Simulation summary

crystal & space group & functional & volume per atom [Å3/atom] & expt. \\
\hline
Ru4NiPt3Al8 & I4/mmm & SevenNet-l3i5 (machine-learned potential) & 13.7 & - \\
Au2AgZn & P4/mmm & r²SCAN & 16.5 & - \\
Ga3Al2N3SbAs & Cm & r²SCAN & 15.6 & - \\
Cs2RbI3Br6 & C2/m & HSE & 41.7 & - \\
ordered Zn0.5Cd0.5Ac2O4 & Cmmm & MACE-MPA-0 (machine-learned potential) & 16.0 & - \\
CsPbInCl6 & P312 & r²SCAN & 37.1 & - \\
In3AlN3P & P3m1 & CHGNet 0.3.0 (machine-learned potential) & 16.6 & - \\
YBi3Mo4N12 & C2 & r²SCAN & 15.8 & - \\
Zr2Ni2Ag & P4/mbm & PET-OMat-S (machine-learned potential) & 16.7 & - \\
T-YTaO4 & I41/a & GGA-PBEsol & 12.1 & YTaO4 (P2/c): volume 12.22 Å³/atom (diffraction) \\
W7Ag & Cmmm & PET-MAD-S 1.6 (machine-learned potential) & 16.1 & - \\
Zn4SSePoTe & I-4 & DFT-LDA & 24.8 & - \\